{"compound": "orthorhombic CdMgSTe", "space_group": "Pmm2, orthorhombic", "system": "(100) plane strained biaxially by -0.75%", "method": "PBEsol", "strain energy [meV atom⁻¹]": 0.741, "mean in-plane stress (negative in compression) [GPa]": -0.560}
{"compound": "tetragonal Ca2ZnSnN", "space_group": "P4/mmm, tetragonal", "method": "PBEsol", "lowest ω_opt(Γ) (< 0 if imaginary) [cm^-1]": -55.17}
{"compound": "monoclinic ordered Hf1.75Zr0.25O", "space_group": "Cm, monoclinic", "method": "r2SCAN", "density [g/cm^3]": 12.69, "mean nearest-neighbor separation [Å]": 2.261, "lattice parameter along the a axis [Å]": 10.17, "b-axis lattice constant [Å]": 6.328, "c [Å]": 7.641, "β angle of the conventional unit cell [°]": 131.6}
{"compound": "GaP", "space_group": "Cmc21", "method": "r2SCAN", "θD from the mean sound velocity [K]": 454.2, "observed": "GaP (cubic, F-43m): Debye temperature 445 K (300 K)"}
{"compound": "tetragonal Hf2Zr2C", "space_group": "P4/mmm, tetragonal", "method": "SevenNet-0 (machine-learned potential)", "lowest ω_opt(Γ) (< 0 if imaginary) [cm^-1]": 64.03}
{"compound": "Ca2MnO3", "space_group": "Immm", "method": "rigid-ion Morse (force field)", "atomic volume [Å³/atom]": 12.8}
{"compound": "half-Heusler HfPtGe", "system": "pressure: 5 GPa", "method": "HSE06", "calculated minimum direct energy gap [eV]": 2.371}
{"compound": "Ti2NiH2", "space_group": "I4/mmm", "method": "rev-vdW-DF2", "atomic volume [Å³/atom]": 9.6}
{"compound": "cubic SrCaAgBi", "space_group": "F-43m, cubic", "system": "cell parameters taken from SrCaAgSb", "method": "B3PW91", "remark": "doubtful", "calculated minimum direct energy gap [eV]": 0.620}
{"compound": "Ti3C2", "space_group": "P-3m1", "method": "r2SCAN", "density [g/cm^3]": 4.612, "mean nearest-neighbor separation [Å]": 2.098, "lattice parameter along the a axis [Å]": 3.088, "c [Å]": 7.307, "mean first-shell distance ⟨R⟩ for the Ti site [Å]": 2.136}
{"compound": "SrScInO4", "space_group": "Cmc21", "method": "r2SCAN", "remark": "doubtful", "hole effective mass (harmonic mean over directions) [m_0]": 2.360}
{"compound": "trigonal HfSnPtS6", "space_group": "P3m1, trigonal", "method": "r2SCAN", "hole effective mass (harmonic mean over directions) [m_0]": 1.357}
{"compound": "nine-layer rhombohedral barium ruthenium trioxide", "system": "-3.6% strain applied along the [11-20] axis", "method": "PET-OMat-S (machine-learned potential)", "strain energy [meV atom⁻¹]": 7.769, "stress along the uniaxial loading direction (positive for tension) [GPa]": -5.057}
{"compound": "monoclinic Ca3AlGa2Si2NbO14", "space_group": "C2, monoclinic", "system": "+0.5% strain applied along the [100] axis", "method": "PBEsol", "remark": "without LO-TO splitting", "maximum zone-center phonon frequency (no LO-TO splitting) [cm^-1]": 974}
{"compound": "tetragonal LaEr2Tl", "space_group": "P4/mmm, tetragonal", "method": "MACE-MPA-0 (machine-learned potential)", "bulk modulus K [GPa]": 48}
{"compound": "tetragonal Na2TeO4 (sodium tellurate(VI))", "space_group": "I4/mmm, tetragonal", "method": "LDA", "atomic volume [Å³/atom]": 12.7, "observed": "Na2TeO4 (Pbcn): volume 13.22 Å³/atom (diffraction)"}
{"compound": "LaOsH6", "space_group": "R-3m", "system": "on the lattice of ThOsH6", "method": "PBEsol", "density of states within about 0.2 eV of the Fermi energy [states/eV per atom]": 0.453, "spin polarization ratio near the Fermi energy [%]": -56.60}
{"compound": "trigonal FrRbAg2Te2", "space_group": "P-3m1, trigonal", "method": "rev-vdW-DF2", "atomic volume [Å³/atom]": 36.0}
{"compound": "tetragonal HfCu4ZnAl2", "space_group": "P4/mmm, tetragonal", "method": "MACE-MPA-0 (machine-learned potential)", "formation energy [eV/atom]": -0.22}
{"compound": "zinc-blende indium monophosphide", "system": "(110) plane strained biaxially by -2.25%", "method": "PBEsol", "remark": "without LO-TO splitting", "maximum zone-center phonon frequency (no LO-TO splitting) [cm^-1]": 309, "observed": "unstrained InP (zinc blende, F-43m): highest zone-centre phonon 305 cm⁻¹ (single crystal, 300 K, Raman scattering)"}
{"compound": "BaClBr", "space_group": "R-3m", "method": "SevenNet-0 (machine-learned potential)", "lowest ω_opt(Γ) (< 0 if imaginary) [cm^-1]": 38.69}
{"compound": "tetragonal TiRuAuSn", "space_group": "I-4m2, tetragonal", "method": "PBEsol", "remark": "doubtful", "resistivity ρ at 300 K [uOhm cm]": 192.2}
{"compound": "rock-salt InN", "space_group": "Fm-3m", "system": "+1% uniaxial strain along [111], other dimensions held", "method": "r2SCAN", "remark": "without LO-TO splitting", "maximum zone-center phonon frequency (no LO-TO splitting) [cm^-1]": 272, "observed": "InN (F-43m): highest zone-centre phonon 457 cm⁻¹ (film, Raman scattering)"}
{"compound": "Na2Ge2O5", "space_group": "C2/m", "method": "MACE-MPA-0 (machine-learned potential)", "formation energy [eV/atom]": -1.75}
{"compound": "trigonal SrIn2H2", "space_group": "P-3m1, trigonal", "method": "PET-OMat-S (machine-learned potential)", "lowest ω_opt(Γ) (< 0 if imaginary) [cm^-1]": 53.68}
{"compound": "monoclinic K2YBiSe3S", "space_group": "Pm, monoclinic", "method": "PBEsol", "static dielectric constant κ": 17.9}
{"compound": "V2N", "space_group": "Pnnm", "method": "PBEsol", "θD from the mean sound velocity [K]": 777.7}
{"compound": "cubic LiZrPdGa", "space_group": "F-43m, cubic", "method": "SOGGA", "formation energy [eV/atom]": -0.66}
{"compound": "TaTiW2", "space_group": "Fm-3m", "method": "rSCAN", "density of states within about 0.2 eV of the Fermi energy [states/eV per atom]": 1.144, "mean magnitude of the group velocity on the Fermi surface [10⁵ m/s]": 5.470}
{"compound": "orthorhombic Ca2Pd2Sn", "space_group": "Immm, orthorhombic", "method": "vdW-DF-cx", "atomic volume [Å³/atom]": 22.4}
{"compound": "orthorhombic GaAlB2P4", "space_group": "Amm2, orthorhombic", "system": "(001) plane strained biaxially by -3%", "method": "r2SCAN", "strain energy [meV atom⁻¹]": 21.35, "mean in-plane stress (negative in compression) [GPa]": -7.578}
{"compound": "YAuGe", "space_group": "P63mc", "method": "HSE06", "density of states within about 0.2 eV of the Fermi energy [states/eV per atom]": 0.181}